First-principles data

Cs₂Li₂SiO₄ [P-1, No. 2], (100) biaxial strain, ε = -3.6% / GGA-PBE / strain energy 11.27 meV/atom / mean in-plane normal stress in the tension-positive convention -2.963 GPa
zincblende InP [F-43m, No. 216], uniaxial ε_[001] = +2.4%, ε_⊥ = 0 / Vashishta (force field) / strain energy 4.514 meV/atom / tension-positive uniaxial stress 2.298 GPa
In2AlP3 [P3m1] / GGA-PBE / atomic volume 24.4 Å^3/atom
RbPb₂PBr₂ [P-6m2, No. 187], (0001) biaxial strain, ε = +1% / PET-MAD-S 1.6 (machine-learned potential) / lowest zone-center optical phonon frequency (negative if imaginary) 28.26 1/cm
WSSe [P-3m1, No. 164] / GW (G0W0@PBE) (remark: doubtful) / calculated smallest direct gap 2.206 eV; vs experiment: WSSe (alloy, P63/mmc): optical gap 1.77 eV (1 layer, micro-photoluminescence peak)
SiSe₂ [I-42d, No. 122] / MACE-MPA-0 (machine-learned potential) / atomic volume 27.5 Å^3/atom; vs experiment: SiSe2 (Ibam): volume 28.25 Å³/atom (diffraction)
TiTaCo6 [P4/mmm], +3.6% uniaxial strain along [100], other dimensions held / SCAN / calculated energy gap 0.00 eV
scandium aluminum nitride Sc₂AlN₃ [P-3m1, No. 164], P3m1 chemical order, 33% hetero-pairs / GGA-PBEsol / heat of formation -1.77 eV/atom